Computed values

BaNiO2 (Cmcm, No. 63) by r2SCAN+U -> average volume per atom 15.7 Å³ per atom [observed: volume 15.58 Å³/atom (diffraction)]